{"compound": "Pd5Pb3", "space_group": "P2/c", "method": "r²SCAN", "theoretical band gap E_g [eV]": 0.00}
{"compound": "MnIr₂Cu intermetallic", "space_group": "P4/nmm", "method": "r²SCAN", "largest site-resolved magnetic moment [μ_B]": 3.25, "saturation magnetization [T]": 0.00, "magnitude of the spin polarization at the Fermi level [%]": 0.00, "energetic preference for ferromagnetism over the lowest-lying alternative ordering [meV per magnetic atom]": -266}
{"compound": "zinc aluminum tin arsenide (Zn₃Al₂Sn₃As₈)", "space_group": "I-43m", "method": "HSE", "theoretical band gap E_g [eV]": 0.92}
{"compound": "L21 AlTiCu₂", "method": "r²SCAN", "current spin polarization (I_maj − I_min)/(I_maj + I_min) [%]": 0.00, "minimum directional plasma frequency [eV]": 4.88, "maximum directional plasma frequency ω_p,max [eV]": 4.88, "electron mean free path–resistivity product λρ_0 [10⁻¹⁶ Ω m²]": 11.5, "product of bulk resistivity and mean free path along the most favourable axis [10⁻¹⁶ Ω m²]": 11.5, "resistivity–mean free path product along the least favorable axis [10⁻¹⁶ Ω m²]": 11.5}
{"compound": "praseodymium cobalt oxide (PrCoO₃)", "space_group": "R-3c", "method": "r²SCAN", "remark": "4f moments left out", "magnetization M [μB per atom]": 0.00}
{"compound": "In₄Sb₃P", "space_group": "Pmm2", "method": "r²SCAN+rVV10", "mass per unit volume [g/cm^3]": 5.51, "signed distance to the hull of all other phases (positive above) [meV atom⁻¹]": 27, "atomization energy per atom [eV/atom]": 3.01, "density of states at the Fermi level [per eV per atom]": 0.00}
{"compound": "gadolinium aluminum oxide (Gd₃AlO₆)", "space_group": "Cmc2₁", "method": "a calculation of Ce³⁺'s light (PBEsol ΔSCF and a learned potential's force constants)", "linewidth of each of the two Ce(III) emission sub-bands at room temperature [meV]": 337}
{"compound": "Ir₂SbP₃", "space_group": "P2₁", "method": "HSE", "theoretical band gap E_g [eV]": 1.23}
{"compound": "Pt₈Sn intermetallic", "space_group": "P-31m", "method": "r²SCAN", "average volume per atom [Å^3/atom]": 15.7}
{"compound": "metallic rhodium (Rh)", "method": "r²SCAN", "compression modulus [GPa]": 283, "experiment": "bulk modulus 270.4 GPa (298 K, isothermal)"}
{"compound": "DyAl3C3", "space_group": "P63/mmc", "method": "r²SCAN", "remark": "4f moments left out", "magnetization M [μB per atom]": 0.00}
{"compound": "trirutile-type magnesium ditantalate", "system": "helium interstitial defect (Heᵢ)", "method": "r²SCAN", "change in total magnetization of the cell upon insertion of one He atom [μ_B]": 0.00}
{"compound": "Ca2Ni7Rh3", "space_group": "P6/mmm", "method": "r²SCAN", "mass per unit volume [g/cm^3]": 7.58, "signed distance to the hull of all other phases (positive above) [meV atom⁻¹]": 117, "atomization energy per atom [eV/atom]": 4.50, "density of states at the Fermi level [per eV per atom]": 1.12}
{"compound": "barium iridium oxide (Ba₃Ir₂O₇)", "space_group": "I4/mmm", "system": "neutral oxygen monovacancy (V_O)", "method": "r²SCAN", "change in net magnetic moment per vacancy [μ_B]": 1.73}
{"compound": "PoO2", "space_group": "Pbca", "method": "r²SCAN", "ΔH_f [eV/atom]": -1.09, "experiment": "PoO2 (Fm-3m): formation enthalpy -60 kcal/mol (298 K)"}
{"compound": "SrCoGa₆ intermetallic", "space_group": "P4/mmm", "system": "(111)-oriented surface, spin polarization neglected", "method": "r²SCAN", "E_surf [J/m^2]": 1.09}
{"compound": "lithium copper cobalt oxide (LiCu₃Co₆O₁₂)", "space_group": "P-31m", "method": "r²SCAN", "remark": "the magnetic order is undecided", "energetic preference for ferromagnetism over the lowest-lying alternative ordering [meV per magnetic atom]": -2}
{"compound": "potassium zinc phosphide (KZnP)", "space_group": "P6₃/mmc", "method": "the study of doping limits (r²SCAN, against HSE06's band edges)", "p-type doping limit above the VBM [eV]": -0.76, "n-type Fermi-level pinning position below the conduction band edge [eV]": -0.38}
{"compound": "LiNiAl₂ intermetallic", "space_group": "P6₃/mmc", "method": "r²SCAN", "compression modulus [GPa]": 95}
{"compound": "Ba5Sc2NbO9Br2", "space_group": "P4mm", "method": "r²SCAN", "compression modulus [GPa]": 60}
{"compound": "magnesium titanium tin oxide (Mg₂TiSnO₆)", "space_group": "R-3", "method": "r²SCAN", "average volume per atom [Å^3/atom]": 10.8}
{"compound": "strontium dioxide (SrO₂)", "space_group": "I4/mmm", "method": "r²SCAN+rVV10", "compression modulus [GPa]": 92}
{"compound": "Sr8Ca8Y7Ru8O45(BO3)", "space_group": "P1", "method": "HSE", "theoretical band gap E_g [eV]": 2.39}
{"compound": "Pt₁₈Co₆BP₃", "space_group": "P4/mmm", "method": "r²SCAN", "ΔH_f [eV/atom]": -0.24}